Calculated properties

Compound	Symmetry	System	Functional	Remark	Result	expt.
Cr₂AlC MAX phase	-	-	SCAN	-	elastic tensor component C33 344 GPa; elastic tensor component C44 129 GPa; elastic tensor component C66 143 GPa	-
Pb₂NbO₂(SeO₃)₂Cl	P2₁, No. 4	on the r2SCAN structure	evGW0	-	calculated smallest direct band-gap energy Eg,dir 4.78 eV	-
Tl2Hg3Se4	C2/c	-	BEEF-vdW	-	ΔHf -0.21 eV/atom	-
KAsSe2	Cc	on the r2SCAN+rVV10 structure	HSE06	-	calculated band gap Eg 2.29 eV	-
wolframite InTaO4	P2/c	on the r2SCAN structure	G₀W₀@r2SCAN	-	calculated smallest direct band-gap energy Eg,dir 5.91 eV	-
B2 LaAg	-	-	vdW-DF2	-	elastic tensor component C33 58.2 GPa; elastic tensor component C44 17.4 GPa; elastic tensor component C66 17.4 GPa	C44 = 20.9 GPa (270 K, elastic constant measurement)
KBaB₅O₉	P2₁/c, No. 14	-	HSE06+D3	-	calculated band gap Eg 6.92 eV	-
Ba3V2O8	R-3m	-	BLYP	without LO-TO splitting	highest-frequency Γ mode without LO–TO splitting 827 cm⁻¹	-
NaCl-type CaSe	-	-	revTPSS	-	calculated band gap Eg 2.16 eV	band gap = 3.85 eV (NaCl type, single crystal, 2 K, indirect, X conduction band to Γ valence band)
thiospinel CuRh₂S₄	-	-	rVV10	-	a 9.946 Å	a = 9.72 Å (spinel)
O'3-NaNiO2	C2/m	-	rev-vdW-DF2	-	average volume per atom 10.0 Å3/atom	volume = 9.98 Å³/atom (diffraction)
α-Cr₂O₃	-	-	PBE+D3	-	a 4.905 Å; unit-cell edge length c 13.749 Å	a = 4.96, c = 13.584 Å